crystal, symmetry, system, measured, method, remark, result
Ag1 Li2 Pd1, Fm-3m, "(110) surface plane, 6.3 Å thick film", -, GGA-PBE, doubtful: it includes the strain energy of another functional's geometry, surface energy 0.9 J/m2
As1 Ga4 In2 P5, P1, "Hf at the In position (next to 1 As and 3 P), 1-in-4 replacement", -, GGA-PBEsol, -, lattice constant a 3.970 Å; lattice constant b 6.513 Å; lattice constant c 10.51 Å; mean distance from the doped site to its 4 nearest neighbours 2.496 Å; change in volume per atom 0.232 %
C1 Hf1 Mo1 N1, P3m1, -, -, DFT-LDA, doubtful: it includes the strain energy of another functional's geometry, formation energy -1.0 eV/atom
Hf1 Zn1 Zr1, I4mm, "(110) surface plane, 9.1 Å thick film", -, MACE-MPA-0 (machine-learned potential), -, surface energy 1.6 J/m2
Co, Fm-3m, "(111) surface plane, 10.2 Å thick film", "Co (Fm-3m): mean surface energy 2.282 J/m² (high temperature, near melting point)", MEAM (force field), -, surface energy 2.1 J/m2
Hg2 S4 Se1 Zn3, Imm2, -, -, DFT-LDA, -, hole mass (harmonic mean over directions) 0.154 m_e; shear modulus (Hill average) 25.41 GPa; Young's modulus (Hill average) 68.47 GPa; Poisson's ratio (Hill average) 0.347; longitudinal speed of sound in a polycrystal 4.187 km/s
Al1 In1 P1 Sb1, R3m, -, -, HSE, -, computed widest gap near the Fermi level 0.968 eV; computed gap between filled and empty levels 0.968 eV
In1 N4 Sc3, C2/m, "C at the N position (site 1 of 5), x_C = 12.5%", -, optB88-vdW, -, computed widest gap near the Fermi level 0.427 eV; computed gap between filled and empty levels 0.000 eV
monoclinic HfO2, -, "(010) surface plane, 10.3 Å thick film", "bulk HfO2 (monoclinic, P21/c): smallest direct gap 5.61 eV (powder, 300 K, diffuse reflectance)", HSE06@PBE, -, computed smallest direct gap 3.295 eV
Ga2 In1 P3, I-4m2, "Ge at the Ga position, 1-in-10 replacement", -, MACE-MPA-0 (machine-learned potential), -, substitution energy 1.3 eV
MnSi2, I4/mcm, "(101) surface, 3.6 Å film", -, r²SCAN, doubtful: it includes the strain energy of another functional's geometry, surface energy 1.7 J/m2
TaNbO4, Pmmm, -, -, r²SCAN, -, formation energy -2.8 eV/atom